First-principles data

LiSi [Fd3̄m, No. 227] by DFT-r2SCAN -> cell volume per atom 15.1 A^3/atom; vs observed: LiSi (I41/a): volume 15.70 Å³/atom (293 K, diffraction)